[GGA-PBEsol] Au2SbSn [No. 6]: calculated band gap = 0.00 eV
[r²SCAN] MnAl5 [No. 189]: calculated band gap = 0.00 eV
[HSE] La2SeO5 [No. 39], at 8 GPa: calculated band gap = 4.33 eV
[r²SCAN+rVV10] TiHfAu [P-3m1]: calculated band gap = 0.00 eV
[DD-r²SCANH] K3H2F [P-3m1]: calculated band gap = 6.77 eV
[HSE] MgAs2 [No. 98], at 4 GPa: calculated band gap = 1.58 eV
[r²SCAN] Al5As4Sb [R3m]: calculated band gap = 0.92 eV
[PBEsol+D3] BaLa2Se4 [No. 227]: calculated band gap = 2.14 eV
[EV93] MgZrIrIn [No. 216]: calculated band gap = 0.75 eV
[LDA] In3AlN2As2 [Cm]: calculated band gap = 0.00 eV
[HSE] Na2GeTeO6 [No. 148]: calculated band gap = 2.57 eV
[HSE] Ag3In [P-6m2]: calculated band gap = 0.00 eV
[TPSSh] ScRhTe [No. 216], +0.75% biaxial strain in the (001) plane: calculated band gap = 0.92 eV
[LDA] Ga4B2PSb5 [No. 156]: calculated band gap = 0.00 eV
[r²SCAN] ZnMoO4 [I41/a], at 8 GPa: calculated band gap = 1.85 eV [lab value: ZnMoO4 (wolframite, P2/c) at ambient pressure: band gap 3.22 eV]
[HSE] h-BN-type magnesium oxide, at 2 GPa: calculated band gap = 5.15 eV [lab value: MgO (cubic, Fm-3m) at ambient pressure: band gap 7.5 eV]
[HSE] In2SnTe [I-42d]: calculated band gap = 0.23 eV
[r²SCAN] Ag2CaPbBr6 [No. 146], on the lattice of Na2CaPbBr6: calculated band gap = 2.96 eV
[HSE] VGa [No. 63], -0.75% biaxial strain in the (001) plane: calculated band gap = 0.00 eV [lab value: unstrained VGa (phase not stated): band gap 0 eV (a metal, no gap)]
[TASK] InGaZnO4 [R3m], -1.5% uniaxial strain along [1-100]: calculated band gap = 2.67 eV [lab value: unstrained InGaZnO4 (R-3m): band gap 3.27 eV (powder, optical gap)]
[MGGAC] Ga6Se5S [No. 156]: calculated band gap = 1.98 eV
[HSE] Nb2CuAg3 [No. 187]: calculated band gap = 0.00 eV
[rev-vdW-DF2] Ca2MgSbAs [Cmc21]: calculated band gap = 0.60 eV
[HSE] phosphorus trioxide [No. 43]: calculated band gap = 5.40 eV
[r²SCAN] GeAsSe [No. 12]: calculated band gap = 0.68 eV
[BLYP] ScFeO3 [No. 38] (remark: not the ground state): calculated band gap = 0.00 eV
[GGA-PBEsol] CsAg5Bi2 [P3m1]: calculated band gap = 0.00 eV
[AM05] ordered InP0.8As0.2 [No. 160]: calculated band gap = 0.30 eV
[HSE] MgHgS2 [Pmc21]: calculated band gap = 2.24 eV
[DD-r²SCANH] Pb2CaS3 [No. 164]: calculated band gap = 1.98 eV
[evGW0@PBEsol] GaAl3Sb4 [P-4m2]: calculated band gap = 1.45 eV
[HSE] LaNiGa [P4/nmm]: calculated band gap = 0.00 eV